Simulation summary

[MACE-MPA-0 (machine-learned potential)] ordered Pt3In0.5Al0.5 (space group P4/mmm, No. 123): bulk modulus = 204 GPa
[DFT (PBEsol)] In3PAsSb (space group Pm, No. 6): bulk modulus = 53 GPa
[DFT (PBEsol)] In3AuPt2La3 (space group P-62m, No. 189): bulk modulus = 93 GPa
[SevenNet-l3i5 (machine-learned potential)] Hf3MoSe6 (space group R-3): bulk modulus = 71 GPa
[SevenNet-0 (machine-learned potential)] ULi2Se3 (space group C2/m, No. 12): bulk modulus = 37 GPa
[PET-OMat-S (machine-learned potential)] Nb4Fe4Ru4Al3Ga (space group P-43m): bulk modulus = 218 GPa
[PET-MAD-S 1.6 (machine-learned potential)] Tl5HF4 (space group C2/m, No. 12): bulk modulus = 32 GPa
[SevenNet-l3i5 (machine-learned potential)] Zn3Hg2MgTe6 (space group P3m1, No. 156): bulk modulus = 37 GPa
[r2SCAN meta-GGA] AlNiTcTi (space group F-43m, No. 216): bulk modulus = 196 GPa
[DFT (PBEsol)] CrLaO3 (space group Imma, No. 74): bulk modulus = 192 GPa; vs lab value: CrLaO3 (Pnma): bulk modulus = 188 GPa (high-pressure neutron powder diffraction at room temperature)
[MACE-MPA-0+D3(BJ) (machine-learned potential)] Al4GaInAs4P2 (space group Cm, No. 8): bulk modulus = 85 GPa
[MACE-MPA-0 (machine-learned potential)] Pt3PdCo4 (space group P-6m2, No. 187): bulk modulus = 211 GPa